Calculated properties

HSE12s predicts that Ta3W2 [#139] has a D(E) averaged from about 0.4 eV below to about 0.4 eV above EF of 0.793 states/eV per atom. GGA-PBEsol gives SrIrNiZn [#160] a lowest Γ-point phonon frequency excluding acoustic modes (imaginary reported as negative) of 71.01 1/cm. PET-OMat-S+D3(BJ) (machine-learned potential) gives ScSbSe3 [P21/m] an atomic volume of 25.6 Å^3/atom. HSE gives the point defect In_Sc in monoclinic wolframite ScNbO4 (substituted fraction x = 1/4) a calculated maximum gap around the Fermi energy of 5.132 eV and a calculated gap between the highest occupied and lowest unoccupied levels of 5.132 eV. Experimentally, undoped ScNbO4 (monoclinic wolframite-type, P2/c) has a band gap of 4.8 eV (powder, UV-vis diffuse reflectance). GGA-PBEsol predicts that the neutral point defect V_Mg (site 1 of 3) in Mg6CrNiO8 [#123] (32-atom supercell, referenced to the pure elements) has a defect formation enthalpy ΔHf of 3.92 eV. r²SCAN+D3(BJ) predicts that a two-dimensional crystal of V2MoTe6 [#12] (1L) has a D(E) averaged from about 0.2 eV below to about 0.2 eV above EF of 0.325 states/eV per atom. r²SCAN gives the neutral point defect Ir_Ge in CuIrGeS4 [#74] (cell size N_atoms = 28) an average nearest-neighbor outward relaxation at the defect site of -0.051 angstrom and a maximum host-atom displacement Δr_max of 0.069 angstrom. HSE gives the (11-20) surface of BeCd2ZnS4 [#160] (9.6 Å thick film) an electron affinity χ of 3.56 eV. GGA-PBEsol predicts that the (0001) surface of PdCu3 [#194] (8.4 Å thick film) has an E_vac − EF of 4.97 eV. r²SCAN+rVV10 gives the (001) surface of ScNiAl2 [#63] (13.3 Å thick film) an E_vac − EF of 4.09 eV. r²SCAN predicts that the neutral point defect v_N (next to 5 Ti and 1 V) in Ti2VCN2 [#107] (cell size N_atoms = 30) has a D(E) averaged from about 0.4 eV below to about 0.4 eV above EF of 0.451 states/eV per atom. HSE12s predicts that the (110) surface of HfZr2Ag [#123] (11.1 Å thick film) (remark: doubtful) has a D(E) averaged from about 0.2 eV below to about 0.2 eV above EF of 0.971 states/eV per atom.